LaAlSi (space group #187), in the unit cell of LaAlGe by HSE06 (remark: without LO-TO splitting) => maximum zone-center phonon frequency (no LO-TO splitting) 401 cm-1 [experiment: unstrained LaAlSi (body-centered tetragonal, LaPtGe-type, I41md): highest zone-centre phonon 422 cm⁻¹ (single crystal, 300 K, polarized Raman spectroscopy)]